With DFT-LDA, we obtain for a (001) slab of stishovite (SiO$_2$) (space group P4$_2$/mnm) (6.7 Å film) (remark: doubtful: it includes the strain energy of another functional's geometry) a surface energy of 3.3 J m-2. Experimentally, SiO2 (phase not stated) has a mean surface energy of 0.307 J/m² (silica).
With r2SCAN+rVV10, we obtain for tetragonal Si$_3$Ge (space group P$\bar{4}$m2) (remark: doubtful: it includes the strain energy of another functional's geometry) a mixing energy relative to Si and Ge in the Fd$\bar{3}$m structure of 9.202 meV atom⁻¹.
With DFT (PBEsol), we obtain for monoclinic Na$_2$Ag$_3$Cl$_5$ (sodium silver chloride) (space group C2/m) a calculated bandgap energy of 1.6 eV.
Calculations on a (110) slab of chalcopyrite CuBS$_2$ (3.6 Å film) with DFT-LDA yield a calculated smallest direct gap of 2.145 eV. Measurements on CuBS2 (I-42d) find an optical gap of 3.61 eV (at an unstated temperature, by diffuse reflectance, on a powder).